Computed values

AM05 predicts that Pb2Zr2N3F3 (space group Pmmm) has a mean atomic volume of 15 Å³/atom. PBE+D4 predicts that CaCuOS (space group Pmmm, no. 47) has a mean atomic volume of 16 Å³/atom. In experiments on PtFe3 (Pm-3m), the volume is 14.49 Å³/atom (diffraction). PBE gives L12-ordered PtFe3 a mean atomic volume of 13 Å³/atom. PBE gives RuRhCo8 (space group P3m1, no. 156) (uniaxial strain ∥ [11-20]: -1%) a mean atomic volume of 12 Å³/atom. In experiments on GaTe (C2/m), the volume is 29.94 Å³/atom (diffraction). LDA gives gallium monotelluride (GaTe) (space group F-43m, no. 216) a mean atomic volume of 33 Å³/atom. PET-MAD-S 1.6+D3(BJ) (machine-learned potential) predicts that ordered In0.5Ga0.5S0.25Se0.75 (space group P3m1, no. 156) (+1% (0001) biaxial strain) has a mean atomic volume of 26 Å³/atom. LDA predicts that Ge2Si (space group Imm2, no. 44) (8 GPa) has a mean atomic volume of 19 Å³/atom. When unstrained GeO2 (P42/mnm) is measured, the volume is 9.26 Å³/atom (diffraction). r2SCAN gives rutile germanium(IV) oxide (+0.5% (001) biaxial strain) a mean atomic volume of 9 Å³/atom. r2SCAN gives MoRuN (space group I-4m2, no. 119) (12 GPa) a mean atomic volume of 11 Å³/atom. PET-OMat-S (machine-learned potential) predicts that Si2CGe (space group P-4m2, no. 115) has a mean atomic volume of 15 Å³/atom. PBEsol+D3(BJ) gives AlB2N3 (space group P-6m2) (at 4 GPa) a mean atomic volume of 9 Å³/atom. r2SCAN gives ordered ZnSe0.4Te0.6 (space group R3m, no. 160) a mean atomic volume of 26 Å³/atom. PBE gives LaRh2InPb (space group I4mm, no. 107) a mean atomic volume of 24 Å³/atom. In the lab, unstrained ScAs (Fm-3m) shows a volume of 20.39 Å³/atom (diffraction). PET-OMat-S (machine-learned potential) predicts that rock-salt ScAs (space group Fm-3m) (+2% biaxial strain in the (001) plane) has a mean atomic volume of 21 Å³/atom. PBE+D3(BJ) predicts that NbReS2Se2 (space group R3m, no. 160) (2 GPa) has a mean atomic volume of 18 Å³/atom. Measurements on CoF2 (P42/mnm) find a volume of 11.69 Å³/atom (diffraction). PBEsol predicts that rutile-type cobaltous fluoride has a mean atomic volume of 11 Å³/atom. When Ga2O3 (C2/m) is measured, the volume is 10.44 Å³/atom (273 K, diffraction). r2SCAN predicts that gallium sesquioxide (Ga2O3) (space group P-4m2, no. 115) has a mean atomic volume of 11 Å³/atom. PET-OMat-S (machine-learned potential) gives Fe7Co (space group Im-3m, no. 229) a mean atomic volume of 11 Å³/atom. GFN1-xTB (tight binding) predicts that CSi7 (space group Amm2, no. 38) has a mean atomic volume of 19 Å³/atom. PBEsol predicts that SnSi4C5 (space group Cm) has a mean atomic volume of 11 Å³/atom. LDA gives In2Al4NSb5 (space group P3m1, no. 156) (3 GPa) a mean atomic volume of 26 Å³/atom. r2SCAN predicts that Cd2HgS2Se (space group P3m1, no. 156) has a mean atomic volume of 27 Å³/atom. PBE predicts that WTeO6 (space group R-3) (+1% biaxial strain in the (0001) plane) has a mean atomic volume of 13 Å³/atom. r2SCAN gives MoRu (space group P4/mmm, no. 123) a mean atomic volume of 15 Å³/atom.